DFT results

Y2HfO5 (Cmcm); r2SCAN meta-GGA (remark: without LO-TO splitting); highest optical phonon frequency at Γ 715 cm-1
Sc3As2S (Immm), at 10 GPa; PET-MAD-S 1.6 (machine-learned potential) (remark: without LO-TO splitting); highest optical phonon frequency at Γ 320 cm-1
La4S2TeSeH4 (C2/m), ε_biax = +2.4% in the (001) plane, all other strains zero; r2SCAN meta-GGA (remark: without LO-TO splitting); highest optical phonon frequency at Γ 1029 cm-1
FrBiN2 (Fd-3m), keeping the FrNbN2 lattice; PET-MAD-S 1.6 (machine-learned potential) (remark: without LO-TO splitting); highest optical phonon frequency at Γ 1132 cm-1
CrB-type nickel monoboride, [010], [100] shear strain component = +1.5%; r2SCAN meta-GGA (remark: without LO-TO splitting); highest optical phonon frequency at Γ 796 cm-1
GaAl3N4 (C2/m), -2% biaxial strain in the (001) plane; GGA-PBEsol (remark: without LO-TO splitting); highest optical phonon frequency at Γ 747 cm-1
Zn2GeSiSb4 (I-42m); PET-OMat-S (machine-learned potential) (remark: without LO-TO splitting); highest optical phonon frequency at Γ 316 cm-1
Au2AgPdIn2 (C2); MACE-MPA-0 (machine-learned potential) (remark: doubtful: the cells may differ in a second way, such as a distortion that only some of them made, so their differences needn't come from the stated change; without LO-TO splitting); highest optical phonon frequency at Γ 145 cm-1
GaBr2I (P63/mmc), (11-20) plane strained biaxially by -0.5%; r2SCAN meta-GGA (remark: without LO-TO splitting); highest optical phonon frequency at Γ 199 cm-1
cubic boron monoarsenide (F-43m), uniaxially strained by -3% along [001]; PBEsol+D3 (remark: without LO-TO splitting); highest optical phonon frequency at Γ 715 cm-1; vs measured: unstrained BAs (zinc blende, F-43m): highest zone-centre phonon 698 cm⁻¹ (single crystal, 294 K, Raman spectroscopy)
ordered LuCuSTe0.5Se0.5 (Cm); MACE-MPA-0 (machine-learned potential) (remark: without LO-TO splitting); highest optical phonon frequency at Γ 258 cm-1
CsAgHfF6 (P312); PET-OMat-S (machine-learned potential) (remark: without LO-TO splitting); highest optical phonon frequency at Γ 559 cm-1